Formula, Space group, Functional, Volume [Å³ per atom], experimental value
AgNaF4, I4/mcm, MS0, 13, volume 13.50 Å³/atom (diffraction)